First-principles data

| Formula | Space group | Case | Method | Remark | Result | measured |
|---|---|---|---|---|---|---|
| cubic cadmium sulfide | F-43m | - | PBE | - | D_calc 4.609 g/cc; mean nearest-neighbour (NN) spacing 2.566 Å; unit cell dimension a 5.927 Å; minimum Cd–neighbor distance d_min 2.566 Å | density 4.82 g/cm³ (cubic), a = 5.832 Å (cubic, 300 K) |
| orthorhombic zirconium titanate | Cmmm | +1% biaxial strain in the (001) plane | MS2 | - | calculated minimum vertical band gap 2.659 eV | unstrained ZrTiO4 (alloy, Pbcn): band gap 3.65 eV (diffuse reflectance at room temperature) |
| hexagonal indium monosulfide | P63/mmc | on the lattice of InSe | PBE+D3(BJ) | - | calculated minimum vertical band gap 0.451 eV | unstrained InS (orthorhombic, Pnnm): smallest direct gap 2.58 eV (single crystal, 10 K, optical absorption) |
| CsMnV2O7 | P2/c | - | PBE+U | - | unit cell dimension a 8.865 Å; unit cell dimension b 5.115 Å; lattice parameter c 7.026 Å; angle β between the conventional lattice vectors a and c 100.2 ° | - |
| hexagonal H4NF | P63mc | +4.5% shear strain between [1-100] and [0001] | PBE | - | lowest optical phonon frequency at Γ (imaginary shown as negative) 60.55 1/cm; average high-frequency dielectric constant 1.780; orientationally averaged refractive index in the long-wavelength limit 1.334 | unstrained H4NF (solid, P63mc): refractive index 1.315 (at 589 nm, hexagonal) |
| cubic lead titanate | Pm-3m | - | B3LYP | - | calculated minimum vertical band gap 3.050 eV | - |
| AgCu2Sn | P-6m2 | - | PET-OMat-S (machine-learned potential) | - | second-order elastic constant C44 34.17 GPa; VRH Poisson's ratio 0.425 | - |
| orthorhombic GeTiO4 | Cmmm | - | PBE0 | - | calculated energy gap 3.51 eV | - |
| tetragonal Sr2NbTiO6 | P4/mmm | +1.5% biaxial strain in the (001) plane | PBEsol | - | unit cell dimension a 4.019 Å; lattice parameter c 7.861 Å; D_calc 5.389 g/cc; mean nearest-neighbour (NN) spacing 2.131 Å; d_min(O–first shell) 1.949 Å; longest O–neighbour distance in the first coordination sphere 2.009 Å | - |
| monoclinic PdIn4 | C2/m | - | PBEsol | - | electronic DOS in a window of about ±0.2 eV centered on the Fermi energy 0.374 states/eV per atom | - |
| Fe3IrPt3Ni | P2/m | - | MACE-MPA-0 (machine-learned potential) | without LO-TO splitting | highest-frequency Γ mode without LO–TO splitting 253 1/cm | - |
| monoclinic PdNi3Sn4 | Pm | - | r2SCAN | - | electronic DOS in a window of about ±0.2 eV centered on the Fermi energy 0.269 states/eV per atom | - |